Calculations on LiPS$_{3}$ in C2/m, no. 12 (-1% uniaxial strain along [010]) with SevenNet-l3i5+D3(BJ) (machine-learned potential) yield a volume of 19.4 Å³/atom. Measurements on unstrained LiPS3 (C2/m) find a volume of 20.67 Å³/atom (diffraction). Calculations on GeTiO$_{3}$ in I4/m, no. 87 (at 0.5 GPa) with DFT-PBE yield a mean electron effective mass of 0.84 m_e.